## monoclinic TaWC (Cm, #8)
r2SCAN results
heat of formation: -0.41 eV per atom

## monoclinic SrAl2O4 (C2, #5)
r²SCAN+D3(BJ) results
calculated electronic band gap: 4.87 eV
observed: SrAl2O4 (P21): optical gap = 6.5 eV (onset of fundamental absorption in VUV spectra)

## tetragonal Nb3VAu4 (I4/mmm, #139)
PET-OMat-S (machine-learned potential) results
isotropic shear modulus μ (Hill approximation): 60.72 GPa
Hill-averaged Young's modulus: 161.1 GPa
highest Γ-point phonon frequency of the simulation cell: 198.8 cm-1
mixing enthalpy with respect to P4/mmm NbAu and P4/mmm VAu: 17.07 meV atom⁻¹
ν_H: 0.326
v_L (polycrystal): 4.186 km/s

## TaCo2Cu (P4/mmm)
SG4 results
electronic density of states near the Fermi level (within about 0.2 eV): 0.172 states/eV per atom
Fermi-surface average of v_F: 4.167 10⁵ m/s
Drude plasma energy ħω_p averaged over directions: 2.800 eV
intraband plasma energy for polarisation parallel to the basal plane: 2.900 eV
Drude plasma frequency for light polarized along c: 2.589 eV
bulk resistivity × MFP, directional mean: 34.74 10⁻¹⁶ Ω m²

## tetragonal Pb3HfTi2O9 (P4mm, #99)
PBEsol results
heat of formation: -2.43 eV per atom

## monoclinic ordered Si0.5Ge2.5P4 (Cc, #9)
PET-MAD-S 1.6 (machine-learned potential) results
remark: without LO-TO splitting
ω_max(Γ): 513 cm-1

## orthorhombic ordered Ba0.5Sr0.5Ag2 (Immm, #71)
PET-OMat-S (machine-learned potential) results
mean atomic volume: 29.1 Å3/atom

## tetragonal TaPt (P4/nmm, #129), biaxial ε_∥ = +1.5%, (100) plane
PBEsol+SOC results
electronic density of states near the Fermi level (within about 0.2 eV): 0.476 states/eV per atom
Fermi-surface average of v_F: 5.496 10⁵ m/s